Zn3CaO4 [P-43m, #215] was studied in rigid-ion Morse (force field), where its speed of sound (longitudinal, polycrystalline) equals 5.630 km s⁻¹, its polycrystalline transverse sound velocity equals 2.038 km s⁻¹ and its Debye temperature ΘD from the average sound velocity equals 292.2 K.
sulvanite Cu3NbSe4 [P-43m] was studied in PET-OMAD-S (machine-learned potential), where its speed of sound (longitudinal, polycrystalline) equals 3.414 km s⁻¹, its polycrystalline transverse sound velocity equals 1.968 km s⁻¹ and its Debye temperature ΘD from the average sound velocity equals 232.8 K.
Measurements on Pt (Fm-3m) find a longitudinal speed of sound of 4.15 km/s, a transverse speed of sound of 1.73 km/s (293 K) and a Debye temperature of 225 K (average value). Pt [Fm-3m] was studied in EAM (force field), where its speed of sound (longitudinal, polycrystalline) equals 4.111 km s⁻¹, its polycrystalline transverse sound velocity equals 1.700 km s⁻¹ and its Debye temperature ΘD from the average sound velocity equals 231.9 K.
Within MACE-MPA-0 (machine-learned potential), rock-salt LaAs is found to have a speed of sound (longitudinal, polycrystalline) of 4.474 km s⁻¹, a polycrystalline transverse sound velocity of 2.682 km s⁻¹ and a Debye temperature ΘD from the average sound velocity of 284.8 K.
Within PBE+D3(BJ), AlGaO3 [R3m, #160] (+0.5% (0001) biaxial strain) is found to have a speed of sound (longitudinal, polycrystalline) of 5.919 km s⁻¹, a polycrystalline transverse sound velocity of 3.066 km s⁻¹ and a Debye temperature ΘD from the average sound velocity of 468.6 K.
Within PBEsol, GaScYN3 [P3m1, #156] (-2.25% (0001) biaxial strain) is found to have a speed of sound (longitudinal, polycrystalline) of 7.714 km s⁻¹, a polycrystalline transverse sound velocity of 4.093 km s⁻¹ and a Debye temperature ΘD from the average sound velocity of 608.8 K.
Within PET-OMAD-S (machine-learned potential), antifluorite Rb2Te [Fm-3m, #225] is found to have a speed of sound (longitudinal, polycrystalline) of 2.477 km s⁻¹, a polycrystalline transverse sound velocity of 1.339 km s⁻¹ and a Debye temperature ΘD from the average sound velocity of 120.8 K.
In the lab, CaB6 (Pm-3m) shows a Debye temperature of 700 K (diffraction, x-ray). Within PBEsol, CaB6 [Pm-3m, #221] is found to have a speed of sound (longitudinal, polycrystalline) of 10.35 km s⁻¹, a polycrystalline transverse sound velocity of 5.835 km s⁻¹ and a Debye temperature ΘD from the average sound velocity of 895.2 K.
Within r2SCAN, TiTaGe2Si2 [F222, #22] is found to have a speed of sound (longitudinal, polycrystalline) of 6.260 km s⁻¹, a polycrystalline transverse sound velocity of 3.839 km s⁻¹ and a Debye temperature ΘD from the average sound velocity of 511.0 K.
Within MACE-MPA-0 (machine-learned potential), AlRu2Mo [Fm-3m, #225] is found to have a speed of sound (longitudinal, polycrystalline) of 6.243 km s⁻¹, a polycrystalline transverse sound velocity of 2.769 km s⁻¹ and a Debye temperature ΘD from the average sound velocity of 383.4 K.
antifluorite Na2Se (+2% (110) biaxial strain) was studied in PBEsol, where its speed of sound (longitudinal, polycrystalline) equals 4.020 km s⁻¹, its polycrystalline transverse sound velocity equals 2.377 km s⁻¹ and its Debye temperature ΘD from the average sound velocity equals 262.4 K.
Within PBEsol, AlBP2 [P3m1] (-1% biaxial strain in the (11-20) plane) is found to have a speed of sound (longitudinal, polycrystalline) of 8.906 km s⁻¹, a polycrystalline transverse sound velocity of 5.204 km s⁻¹ and a Debye temperature ΘD from the average sound velocity of 688.8 K.
B2 RuSc [Pm-3m, #221] was studied in PET-OMAD-S (machine-learned potential), where its speed of sound (longitudinal, polycrystalline) equals 5.190 km s⁻¹, its polycrystalline transverse sound velocity equals 2.525 km s⁻¹ and its Debye temperature ΘD from the average sound velocity equals 336.3 K.
Within PBEsol, Al4PN3 [P-43m, #215] is found to have a speed of sound (longitudinal, polycrystalline) of 9.440 km s⁻¹, a polycrystalline transverse sound velocity of 5.263 km s⁻¹ and a Debye temperature ΘD from the average sound velocity of 749.3 K.
CsCl-type CuSc was studied in PET-OMAD-S (machine-learned potential), where its speed of sound (longitudinal, polycrystalline) equals 5.152 km s⁻¹, its polycrystalline transverse sound velocity equals 2.733 km s⁻¹ and its Debye temperature ΘD from the average sound velocity equals 357.0 K.
Within PET-OMAD-S (machine-learned potential), Al4As3P [P-43m] is found to have a speed of sound (longitudinal, polycrystalline) of 5.955 km s⁻¹, a polycrystalline transverse sound velocity of 3.307 km s⁻¹ and a Debye temperature ΘD from the average sound velocity of 389.9 K.
Within PET-OMat-S (machine-learned potential), half-Heusler SnCoV is found to have a speed of sound (longitudinal, polycrystalline) of 5.060 km s⁻¹, a polycrystalline transverse sound velocity of 2.422 km s⁻¹ and a Debye temperature ΘD from the average sound velocity of 319.9 K.
Within PBEsol, α-Zr2N2S (-1% (0001) biaxial strain) is found to have a speed of sound (longitudinal, polycrystalline) of 7.182 km s⁻¹, a polycrystalline transverse sound velocity of 3.877 km s⁻¹ and a Debye temperature ΘD from the average sound velocity of 533.7 K.
Within PBEsol, ordered Cs0.25Rb0.75H [Pm-3m, #221] is found to have a speed of sound (longitudinal, polycrystalline) of 2.796 km s⁻¹, a polycrystalline transverse sound velocity of 1.695 km s⁻¹ and a Debye temperature ΘD from the average sound velocity of 184.9 K.
In the lab, unstrained AlP (F-43m) shows a Debye temperature of 687 K (300 K). zinc-blende AlP [F-43m] (+1.2% shear strain between [110] and [001]) was studied in PBEsol, where its speed of sound (longitudinal, polycrystalline) equals 7.932 km s⁻¹, its polycrystalline transverse sound velocity equals 4.423 km s⁻¹ and its Debye temperature ΘD from the average sound velocity equals 536.2 K.
CdBeSSe [P3m1, #156] (-1.5% (0001) biaxial strain) was studied in PBEsol, where its speed of sound (longitudinal, polycrystalline) equals 4.643 km s⁻¹, its polycrystalline transverse sound velocity equals 2.371 km s⁻¹ and its Debye temperature ΘD from the average sound velocity equals 291.0 K.
In experiments on AlSb (F-43m), the longitudinal speed of sound is 4.91 km/s, the transverse speed of sound is 2.84 km/s and the Debye temperature is 292 K (referred to 0 K). Within PBEsol, AlSb is found to have a speed of sound (longitudinal, polycrystalline) of 4.683 km s⁻¹, a polycrystalline transverse sound velocity of 2.615 km s⁻¹ and a Debye temperature ΘD from the average sound velocity of 281.1 K.
Experiment gives Cu (Fm-3m) at ambient pressure a longitudinal speed of sound of 4700 m/s (mean value), a transverse speed of sound of 2260 m/s (mean value) and a Debye temperature of 344 K (calorimetric, limit T to 0 K). Within PET-OMAD-S (machine-learned potential), Cu (pressurized to 3 GPa) is found to have a speed of sound (longitudinal, polycrystalline) of 5.026 km s⁻¹, a polycrystalline transverse sound velocity of 2.424 km s⁻¹ and a Debye temperature ΘD from the average sound velocity of 363.5 K.
ordered Hf0.25Zr0.75N [Pm-3m, #221] was studied in PBEsol, where its speed of sound (longitudinal, polycrystalline) equals 7.375 km s⁻¹, its polycrystalline transverse sound velocity equals 4.234 km s⁻¹ and its Debye temperature ΘD from the average sound velocity equals 617.0 K.
Within WC, Ga2Al [Fm-3m, #225] is found to have a speed of sound (longitudinal, polycrystalline) of 3.680 km s⁻¹, a polycrystalline transverse sound velocity of 0.801 km s⁻¹ and a Debye temperature ΘD from the average sound velocity of 101.0 K.
Within LDA, Y4P3S [Pm-3m, #221] is found to have a speed of sound (longitudinal, polycrystalline) of 6.375 km s⁻¹, a polycrystalline transverse sound velocity of 3.791 km s⁻¹ and a Debye temperature ΘD from the average sound velocity of 452.9 K.
In experiments on unstrained AuCs (CsCl type, Pm-3m), the Debye temperature is 72 K (4.2 K, from recoil-free fraction relative to metallic Au, at 1 bar, 197Au Mössbauer spectroscopy). Within PBEsol, AuCs [Pm-3m, #221] (-0.5% (001) biaxial strain) is found to have a speed of sound (longitudinal, polycrystalline) of 1.872 km s⁻¹, a polycrystalline transverse sound velocity of 1.041 km s⁻¹ and a Debye temperature ΘD from the average sound velocity of 105.0 K.
In experiments on IrNb3 (Pm-3n), the Debye temperature is 377 K (calorimetric, specific heat). Within PET-OMAD-S (machine-learned potential), IrNb3 [Pm-3n, #223] is found to have a speed of sound (longitudinal, polycrystalline) of 5.227 km s⁻¹, a polycrystalline transverse sound velocity of 2.701 km s⁻¹ and a Debye temperature ΘD from the average sound velocity of 352.0 K.
Experiment gives unstrained SnO2 (P42/mnm) a Debye temperature of 570 K. Experiment gives unstrained SnO2 (cassiterite, P42/mnm) a longitudinal speed of sound of 6.95 km/s (mean value for mineral). Experiment gives unstrained SnO2 (rutile, P42/mnm) a transverse speed of sound of 3.84 km/s. rutile SnO2 (+1.5% (001) biaxial strain) was studied in PBEsol, where its speed of sound (longitudinal, polycrystalline) equals 6.528 km s⁻¹, its polycrystalline transverse sound velocity equals 3.584 km s⁻¹ and its Debye temperature ΘD from the average sound velocity equals 513.5 K.
Within PBEsol, B2 IrAl [Pm-3m, #221] is found to have a speed of sound (longitudinal, polycrystalline) of 5.314 km s⁻¹, a polycrystalline transverse sound velocity of 2.727 km s⁻¹ and a Debye temperature ΘD from the average sound velocity of 383.1 K.
In the lab, Cr (Im-3m) at ambient pressure shows a longitudinal speed of sound of 6.6 km/s (ultrasonic), a transverse speed of sound of 4.005 km/s (polycrystal, 293 K) and a Debye temperature of 630 K (compiled low-temperature limit). alpha-Cr (pressurized to 2 GPa) was studied in PET-OMAD-S (machine-learned potential), where its speed of sound (longitudinal, polycrystalline) equals 6.989 km s⁻¹, its polycrystalline transverse sound velocity equals 3.490 km s⁻¹ and its Debye temperature ΘD from the average sound velocity equals 523.9 K.
Zn2MgO3 [I-4m2, #119] (+4.5% [001] uniaxial strain) was studied in PBEsol, where its speed of sound (longitudinal, polycrystalline) equals 6.277 km s⁻¹, its polycrystalline transverse sound velocity equals 2.914 km s⁻¹ and its Debye temperature ΘD from the average sound velocity equals 428.2 K.